Calculated properties

CsAgF3 (I4/mcm), biaxial ε∥ = -3.6%, (100) plane by PBEsol -> mean density of states in a window of roughly ±0.2 eV centred on EF 0.199 states/eV per atom, E(ε) − E(0) 14.02 meV atom⁻¹, average of the two in-plane principal stresses (tension taken as positive) -3.677 GPa
Os2P2NCl (Pc), -0.75% strain applied along the [010] axis by LDA -> longest Cl bond length in the first coordination shell 2.353 Å, strain averaged over the two transverse directions 0.155 %
Eu3O2S (P-3m1) by MACE-MPA-0 (machine-learned potential) -> lowest zone-center optical phonon frequency (negative if imaginary) 63.25 1/cm
Li2TaVO6 (R-3), using the Li2TaAsO6 cell parameters by MACE-MPA-0+D3(BJ) (machine-learned potential) -> bulk modulus K 180 GPa
CoAuCu2Zn4 (Pmmm) by SevenNet-l3i5 (machine-learned potential) (remark: without LO-TO splitting) -> highest Γ-point phonon frequency 211 1/cm
Al3AsSb2 (Imm2) by PET-OMAD-S (machine-learned potential) -> E_f -0.21 eV per atom
rocksalt SnSe (Fm-3m) by r2SCAN -> bulk modulus K 54 GPa; vs observed: SnSe (GeS-type orthorhombic (Phase I), Pnma): bulk modulus 39.8 GPa (powder, 300 K, EOS fit to synchrotron XRD P-V data)
Ge2N2O (Cmc21), biaxial ε∥ = +2%, (100) plane by PBE -> conduction-band effective mass 0.30 m_0